Q: What does PBE give for tetragonal B₂NP in P4̄m2?
A: The volume is 8.8 Å³ per atom.

Task: estimate the PET-OMat-S (machine-learned potential) result for rhombohedral Bi in R-3m.
Answer: volume 36.7 Å³ per atom
Experiment gives Bi (R-3m) a volume of 35.38 Å³/atom (diffraction).

Task: estimate the PET-OMAD-S (machine-learned potential) result for Mo2RuCuAl8 in Pmm2 (+1% biaxial strain in the (001) plane).
Answer: volume 17.8 Å³ per atom

Q: What does vdW-DF-cx give for cubic InMo in Pm3̄m?
A: The volume is 17.6 Å³ per atom.

Q: What does PBEsol give for hexagonal tungsten carbide in P6̄m2 (under biaxial strain of -1.5% in the (0001) plane)?
A: The volume is 10.1 Å³ per atom.
Measurements on unstrained WC (P-6m2) find a volume of 10.38 Å³/atom (diffraction).

Task: estimate the GFN1-xTB (tight binding) result for monoclinic AlB₃N₃P in Cm (under biaxial strain of +3% in the (001) plane).
Answer: volume 10.8 Å³ per atom

Q: What does PET-OMat-S (machine-learned potential) give for hexagonal Mg₄As₂Se in P6̄m2?
A: The volume is 27.9 Å³ per atom.

Q: What does revPBE give for cubic titanium carbide?
A: The volume is 10.3 Å³ per atom.
Experimentally, TiC (Fm-3m) has a volume of 10.13 Å³/atom (diffraction).

Q: What does PBEsol give for tetragonal Sc₅InN₆ in P4/mmm?
A: The volume is 11.4 Å³ per atom.

Q: What does PBE give for hexagonal ordered W₀.₂₅Mo₀.₇₅N in P6̄m2?
A: The volume is 10.2 Å³ per atom.

Task: estimate the PET-MAD-S 1.6 (machine-learned potential) result for tetragonal TiNiSi₂ in P4/mmm (uniaxially strained by +2.4% along [001]).
Answer: volume 12.6 Å³ per atom

Task: estimate the PET-OMat-S+D3(BJ) (machine-learned potential) result for trigonal silver antimony selenide (AgSbSe₂) in P3m1 (under 6 GPa).
Answer: volume 25.6 Å³ per atom